r2SCAN gives thortveitite-type cadmium pyrovanadate a computed E_g of 2.85 eV.

r2SCAN gives orthorhombic BrCl2O3Y3 (#59) an average volume per atom of 19.0 Å3/atom.

r2SCAN predicts that tetragonal AsHIrNd (#129) (remark: 4f moments left out) has a net spin moment of 0.00 μ_B/atom.

r²SCAN+U predicts that orthorhombic Cr2F6Rb (#74) has a net spin moment of 0.00 μ_B/atom.

r2SCAN gives hexagonal GaGdLi (#189) an E_form of -0.42 eV per atom.

r2SCAN gives TiMo3N3 (Pm-3m) a net spin moment of 0.00 μ_B/atom.

r2SCAN predicts that rhombohedral NaSbTe2 (#166) has an E_form of -0.54 eV per atom.

r2SCAN predicts that monoclinic H2KPd2 (#12) has an E_form of -0.16 eV per atom.

PBE predicts that tetragonal Fe6Rh9Sn5 (#82) has a computed E_g of 0.00 eV.

rev-vdW-DF2 predicts that KCuThSe3 (Cmcm) has an average volume per atom of 27.1 Å3/atom.

r2SCAN predicts that tetragonal Ba3O9Re2Sn (#123) has a site magnetic moment (max.) of 1.21 μB, a saturation magnetization of 0.00 T and a ferromagnetic stabilization energy relative to the lowest competing magnetic order of -421 meV per magnetic atom.

r2SCAN gives MgRhSi (P4/nmm) a net spin moment of 0.00 μ_B/atom.

r2SCAN gives monoclinic Na5Ni3O8 (#12) an average volume per atom of 9.9 Å3/atom.

r2SCAN predicts that tetragonal AlGaHf (#141) has an E_form of -0.47 eV per atom.

r²SCAN+U+rVV10 predicts that rhombohedral Cl6MnNb (#146) has a density of 3.01 g cm⁻³ and a signed distance to the hull of all other phases (positive above) of 41 meV/atom.

r²SCAN+rVV10 gives triclinic Cs7Fe3O8 (#1) a density of 4.98 g cm⁻³, a signed distance to the hull of all other phases (positive above) of 50 meV/atom and an energy of cohesion of 4.00 eV per atom.

HSE06 predicts that SrReO3 (Pm-3m) has a site magnetic moment (max.) of 1.28 μB and a saturation magnetization of 0.00 T.

r2SCAN predicts that PaHfN2 (R-3m) has a density of 13.80 g cm⁻³, a signed distance to the hull of all other phases (positive above) of -3 meV/atom, an energy of cohesion of 7.43 eV per atom and a D(E_F) of 0.52 per eV per atom.

r²SCAN+U predicts that trigonal Br6KVW (#143) has an average volume per atom of 34.2 Å3/atom.

r²SCAN+U predicts that weberite F7FeNa2Ni has a net spin moment of 0.27 μ_B/atom. When it is measured, the saturation moment per atom is 0.136 μB (weberite, 4.2 K).

r2SCAN gives monoclinic FeINa2O6 (#14) an E_form of -1.22 eV per atom.

r²SCAN+U predicts that cubic CrMn3O6 (#206) has a net spin moment of 1.50 μ_B/atom.

PBE predicts that orthorhombic GeLuRu (#62) has an average volume per atom of 18.2 Å3/atom. Experiment gives it a volume of 17.81 Å³/atom (diffraction).

r2SCAN gives cubic CoFeGeNi (#216) a net spin moment of 0.00 μ_B/atom.